Simulation summary

Crystal, Symmetry, observed, Theory, Remark, Static dielectric constant
Hg4Sr3ZnO8, "R-3m, #166", -, DFT (PBEsol), -, 11.7
NaTaO3, R3c, "NaTaO3 (Pnma): static permittivity = 113.8 (polycrystal, microwave measurement at 3.52 GHz)", DFT (PBEsol), -, 135.3
Sr4As2Te, "Fd-3m, #227", -, r²SCAN+D4, -, 8.5
K3NbO2S2, "Fmm2, #42", -, DFT (PBEsol), -, 6.5
K2SBr6, "Fm-3m, #225", -, DFT (PBEsol), -, 12.7
Ca2Al2SiGeO8F2, "C2, #5", -, DFT (PBEsol), -, 9.9
K5RbAu2Br4, "C2, #5", -, DFT (PBEsol), -, 5.8
Ga3Al3SbP2As3, Cm, -, DFT (PBEsol), doubtful, 13.4
spinel SnGe2N4, -, -, DFT (PBEsol), -, 16.8
CsBeBr3, "Cmc2_1, #36", -, DFT (PBEsol), -, 5.9
MgCdZn2Si2O8, "Pm, #6", -, DFT (PBEsol), -, 14.5
BaO3, Aea2, -, DFT (PBEsol), -, 10.2